DFT results

| crystal | space group | case | functional | theoretical smallest direct gap [eV] | expt. |
|---|---|---|---|---|---|
| BaSrTi$_2$O$_6$ (BST 50/50) | P4/mmm | -3% equibiaxial strain in (110) | PBE | 1.852 | BaSrTi2O6 (alloy, Pm-3m): smallest direct gap 3.96 eV (film, optical transmittance) |